## Pd5 Rh1(101) surface [P4/mmm, #123], film thickness 10.6 Å
HSE results
remark: doubtful: it includes the strain energy of another functional's geometry
specific surface energy: 1.68 J/m2

## Sn1 Zr2(100) surface [P4/nmm, #129], film thickness 6.1 Å
r²SCAN results
specific surface energy: 1.79 J/m2

## Ga2 Mn2 Sn1(0001) surface [P-3m1, #164], film thickness 9.9 Å
GGA-PBEsol results
vacuum work function: 4.54 eV

## Cu1 K1 Te1(11-20) surface [P6_3/mmc, #194], film thickness 6.6 Å
GGA-PBEsol results
specific surface energy: 0.39 J/m2

## Co4 Nb1 Rh1 [F-43m, #216], Rh(Nb)^{×} defect, 24 atoms per supercell
HSE results
density of electronic states g(E) within roughly 0.4 eV on either side of the Fermi level: 0.481 states/eV per atom
spin polarization near E_F: -31.39 %
M_tot per cell: 30.93 μ_B
largest on-site spin moment: 2.125 μ_B

## SrPt4Ge2 [P42/mnm], neutral Sr vacancy, 28-atom cell, from the pure elements
GGA-PBEsol results
defect formation energy: 2.87 eV

## ordered BaPt2As0.75P0.25 [C222, #21]
r2SCAN+D3(BJ) results
mean atomic volume: 27.0 Å^3/atom

## Ba2 Mo1 Nb1 O6 [Fm-3m, #225], Sc(Mo) defect, substituted fraction x = 1/4
r²SCAN results
remark: doubtful: the smearing may have much effect on the result
M_tot per cell: 8.867 μ_B

## Ag3 C6 K2 N6 Na1 [P-31m, #162]
GGA-PBEsol results
unit-cell parameter a: 6.850 angstrom
c-axis lattice parameter: 8.656 angstrom
measured: a = 7.051, c = 8.577 Å (diffraction)

## Al4 Ge2 Rh1 Y2(001) surface [I4/mmm, #139], film thickness 9.8 Å
HISS results
remark: doubtful: it includes the strain energy of another functional's geometry
specific surface energy: 1.05 J/m2

## Co4 Rh1 Ta1 [F-43m, #216], Cu(Co) defect, substituted fraction x = 1/16
rVV10 results
density of electronic states g(E) within roughly 0.4 eV on either side of the Fermi level: 1.332 states/eV per atom
spin polarization near E_F: -53.48 %
M_tot per cell: 20.84 μ_B
largest on-site spin moment: 1.423 μ_B

## Pd5 Pt1 [C2/m, #12], N(i)^{×} defect, 36 atoms per supercell
BEEF-vdW results
density of electronic states g(E) within roughly 0.4 eV on either side of the Fermi level: 1.511 states/eV per atom

## Zr3Au [P4/mmm], (110) surface, 11.3 Å film
MS-B86bl results
vacuum work function: 3.65 eV

## ZnWO4 [P21/c], (010) surface, 11.7 Å film
GGA-PBEsol results
remark: doubtful: the cells may differ in a second way, such as a distortion that only some of them made, so their differences needn't come from the stated change
calculated band gap: 2.29 eV

## Cs1 F6 La1 Rb2(010) surface [C2/m, #12], film thickness 14.0 Å
HSE results
calculated band gap: 6.91 eV

## Ba3 Bi1 Sn8 [P3m1, #156]
MACE-MPA-0 (machine-learned potential) results
second-order elastic constant C44: 10.95 GPa
Poisson's ratio ν_H in the Hill approximation: 0.380

## Ag2 Co1 Sc3 [Cmmm, #65]
GGA-PBEsol results
lowest zone-centre optic mode frequency (negative when imaginary): 52.64 cm⁻¹

## Mn3Si [Fm-3m], Co substituting for Mn (next to 4 Mn and 4 Si), 1 in 24
GGA-PBEsol results
remark: doubtful
unit-cell parameter a: 5.561 angstrom
mean dopant-site bond length (CN = 8): 2.410 angstrom
relative change in volume per atom: -0.194 %

## Heusler ZrNi2In
r²SCAN results
unit-cell parameter a: 6.272 angstrom
calculated density: 8.707 g cm⁻³
mean nearest-neighbor separation: 2.716 angstrom
shortest interatomic distance d_min: 2.716 angstrom
measured: a = 6.288 Å

## ordered In0.5Al0.5P0.5As0.5 [R3m, #160], Sn(In) defect (next to 4 As), 12.5% Sn-doped
GGA-PBEsol results
calculated max. energy gap near E_F: 0.550 eV
calculated energy separation between the highest filled and lowest empty states: 0.000 eV

## ordered CdS0.2Se0.2Te0.6(010) surface [Cm, #8], film thickness 8.9 Å
GGA-PBEsol results
valence band maximum below the vacuum level: 5.50 eV

## Pb1 Se1 Sn1 Te1 [R-3m, #166], Bi(Te) defect (next to 6 Pb), substituted fraction x = 1/8
HSE results
calculated energy separation between the highest filled and lowest empty states: 0.000 eV

## Cu2GeS3 [Imm2], (100) surface, 5.6 Å film
GGA-PBEsol results
vacuum work function: 5.22 eV

## Al4 Fe3 Mn2(10-10) surface [P-3m1, #164], film thickness 3.5 Å
GGA-PBEsol results
vacuum work function: 4.08 eV